First-principles data

SrTiO$_3$ (strontium titanate) [Imma], lattice fixed to that of SrSnO$_3$ by GGA-PBEsol -> mean electron mass 0.61 m_e; vs expt.: SrTiO3 (Pm-3m): electron mass = 1.5 mₑ (a cyclotron mass, at a low temperature, by quantum oscillations, on electron-doped single crystals)
ordered InSe$_{0.25}$S$_{0.75}$ [P3m1] by PET-OMat-S+D3(BJ) (machine-learned potential) -> energy of formation -0.57 eV/atom
ordered Mg$_{0.75}$Zn$_{0.25}$O [Pm$\bar{3}$m], (001) biaxial strain, ε = +2% by r²SCAN (remark: doubtful; without LO-TO splitting) -> top optical phonon 559 cm-1
TaWMo$_2$Si$_8$ [Cmm2], at p = 6 GPa by PBE+rVV10L -> density of states within about 0.4 eV of the Fermi level 0.234 states/eV per atom